Simulation summary

HSE06@PBE predicts that BaCl2 (P-62m) has a computed E_g^dir of 5.831 eV.
HSE06@PBE gives the gallium bismuth aluminum oxide Ga5BiAl2O12 (#146) a computed E_g^dir of 3.875 eV.
r2SCAN meta-GGA gives the barium palladium oxide Ba2PdO3 (#71) (biaxially strained by +3% in the (001) plane) a computed E_g^dir of 0.494 eV.
r2SCAN meta-GGA gives cubic spinel ZnIn2S4 a computed E_g^dir of 2.110 eV. Experimentally, ZnIn2S4 (hexagonal, P63mc) has a band gap of 2.4 eV (powder, UV-vis diffuse reflectance).
GW (G0W0@PBEsol) gives wurtzite MgTe (P63mc) (+3% biaxial strain in the (10-10) plane) a computed E_g^dir of 3.158 eV. Measurements on unstrained MgTe (β, wurtzite, P63mc) find a band gap of 3.49 eV (direct).
PBE0 predicts that SnSiGe2 (Cm) (+2% biaxial strain in the (001) plane, other dimensions held) has a computed E_g^dir of 1.168 eV.
DFT (PBEsol) predicts that SiGe (C2/m) (+1.5% biaxial strain in the (100) plane) has a computed E_g^dir of 0.398 eV.
GLLB-SC gives GeTiO4 (#31) a computed E_g^dir of 3.590 eV.
rev-vdW-DF2 predicts that AlB4N5 (Cm) (at 8 GPa) has a computed E_g^dir of 2.372 eV.
SCAN predicts that CuPt-ordered GaAlAs2 (under 1.5 GPa) has a computed E_g^dir of 1.109 eV.
PBE0@PBE gives antifluorite K2SnCl6 a computed E_g^dir of 4.569 eV.
LAK gives Ga3B2N5 (#119) (+1.5% shear deformation between [001] and [110]) a computed E_g^dir of 3.564 eV.
HSE06@PBE predicts that Ga2AlBN4 (#156) (under 8 GPa) has a computed E_g^dir of 4.684 eV.
HSE06@PBE predicts that LaLuAl2O6 (I-42m) has a computed E_g^dir of 5.612 eV.
PBE0 predicts that Sn2GeSiO8 (Pmmm) (+1.5% shear strain between [010] and [100]) has a computed E_g^dir of 3.691 eV.
PBE0@PBE gives MgZnS10 (C2/m) a computed E_g^dir of 2.687 eV.
PBE0 gives SrBaTi2O6 (P4/mmm) (-2% biaxial strain in the (001) plane) a computed E_g^dir of 4.280 eV. In experiments on SrBaTi2O6 (alloy, Pm-3m), the smallest direct gap is 3.96 eV (film, optical transmittance).
LAK gives β-Si3N4 (#176) a computed E_g^dir of 5.576 eV. When Si3N4 (c (cubic), Fd-3m) is measured, the band gap is 4.8 eV.
PBE+D3(BJ) gives zinc-blende BeSe (-1.2% axial strain in the [111] direction) a computed E_g^dir of 4.451 eV. When unstrained BeSe (zincblende, F-43m) is measured, the smallest direct gap is 5.5 eV (direct gap at zone centre).
r2SCAN meta-GGA predicts that the magnesium titanium oxide MgTiO3 (#15) has a computed E_g^dir of 4.372 eV. As measured, MgTiO3 (geikielite, R-3) has a band gap of 3.7 eV.
GW (G0W0@PBE) gives AgBr (F-43m) (+1.5% biaxial strain in the (001) plane, other dimensions held) a computed E_g^dir of 2.467 eV. In the lab, unstrained AgBr (phase not stated) shows a smallest direct gap of 4.44 eV (4.2 K, exciton peak plus binding energy, optical absorption).
HSE06@PBE predicts that a sheet of InTe (+0.5% uniaxial strain in its plane, at right angles to a shortest lattice vector) has a computed E_g^dir of 1.930 eV.
HSE06@PBE gives Cd4SSeTe2 (P3m1) (-0.75% biaxial strain in the (0001) plane) a computed E_g^dir of 0.777 eV.
PBE0 gives Ge5Sn3 (#156) (-2.4% axial strain in the [0001] direction) (remark: doubtful: the step to a band edge, which was taken from another method's bands, may not hold here) a computed E_g^dir of 0.422 eV.